DFT results

At the r2SCAN level, the Fe-Co-Ga compound Fe5Co4Ga (P63/mmc, #194) shows an E_f of -0.06 eV/atom.
At the r2SCAN level, lithium silver titanium oxide (LiAg3Ti2O6) (C2/m, #12) shows an E_f of -2.07 eV/atom.
At the r2SCAN level, cobalt beryllium silicide (Co2BeSi2) (P-4c2, #116) shows an E_f of -0.23 eV/atom.
At the r2SCAN level, TmNi2Sn (P63/mmc) shows an E_f of -0.54 eV/atom.
At the r2SCAN level, Fe3NO3 (Ima2, #46) shows an E_f of -1.21 eV/atom.
At the r2SCAN level, manganese nickel copper germanide (Mn5Ni7Cu4Ge4) (C2, #5) shows an E_f of -0.19 eV/atom.
At the r2SCAN+U level, manganese niobium oxide (MnNb2O6) (C2/m, #12) shows an E_f of -2.82 eV/atom.
At the r2SCAN+rVV10 level, gallium zirconium sulfide (Ga2ZrS4) (P3m1, #156) shows an E_f of -1.21 eV/atom.
At the r2SCAN level, B3Ba4LiN6 (R3m, #160) shows an E_f of -1.19 eV/atom.
At the r2SCAN+D4 level, F9UXe (P-1, #2) shows an E_f of -2.39 eV/atom.
According to PBE, bismuth oxide (Bi2O3) (Pnma, #62) has an E_f of -1.14 eV/atom. In the lab, Bi2O3 (monoclinic, P21/c) shows a formation enthalpy of -574 kJ/mol, or -1.19 eV/atom (298 K).
At the PBE level, NpRu (Pm-3m) shows an E_f of 0.02 eV/atom.
At the r2SCAN level, sodium silver tantalum oxide (NaAgTa2O6) (R-3, #148) shows an E_f of -2.54 eV/atom.
At the r2SCAN+rVV10 level, the Na-Ca-Bi compound NaCaBi (Pnma, #62) shows an E_f of -0.84 eV/atom.
According to r2SCAN+rVV10, GeH4 (R3, #146) has an E_f of 0.15 eV/atom.
According to r2SCAN, sodium hafnium fluoride (Na5Hf2F13) (C2/m, #12) has an E_f of -3.61 eV/atom.
According to r2SCAN, the Cs-Na compound CsNa2 (I4/mcm, #140) has an E_f of 0.04 eV/atom.
According to r2SCAN, C2N4Si (Pn-3m, #224) has an E_f of -0.21 eV/atom.
According to r2SCAN, calcium tantalum oxide (CaTa2O6) (P-31m, #162) has an E_f of -3.24 eV/atom.
At the r2SCAN+U level, calcium manganese iridium oxide (CaMnIrO6) (P312, #149) shows an E_f of -1.80 eV/atom.
According to HSE06, FeMo(SO4)3 (R-3) has an E_f of -1.51 eV/atom.
According to r2SCAN, lithium cobalt oxide (Li2Co3O6) (C2/m, #12) has an E_f of -1.59 eV/atom.
According to r2SCAN, ReP3 (Pnma) has an E_f of -0.41 eV/atom.
According to r2SCAN, titanium vanadium gallium nitride (TiVGaN) (P-3m1, #164) has an E_f of -1.09 eV/atom.
According to r2SCAN, K3Mg4H12 (Im-3m) has an E_f of -0.18 eV/atom.
According to r2SCAN, NaYF4 (P-6) has an E_f of -4.00 eV/atom. As measured, NaYF4 (alloy, P-6) has a formation enthalpy of -2311 kJ/mol, or -3.992 eV/atom (298 K, oxide melt solution calorimetry).
According to r2SCAN+U, lutetium cobalt ruthenium oxide (Lu2CoRuO6) (P21/m, #11) has an E_f of -2.58 eV/atom.
At the PBE+D3 level, BrH2IO2 (P-1, #2) shows an E_f of -0.32 eV/atom.
At the r2SCAN level, magnesium niobium fluoride (MgNbF6) (P-1, #2) shows an E_f of -3.48 eV/atom.
At the PBE level, ScCrCo6C (F-43m) shows an E_f of -0.10 eV/atom.
According to PBE, hafnium tantalum vanadium oxide (Hf3Ta2V2O13) (C2/m, #12) has an E_f of -2.84 eV/atom.
At the r2SCAN+U level, mercury tungsten oxide (Hg2WO4) (C2/c, #15) shows an E_f of -1.45 eV/atom. In the lab, Hg2WO4 (phase not stated) shows a formation enthalpy of -958 kJ/mol, or -1.42 eV/atom (298 K).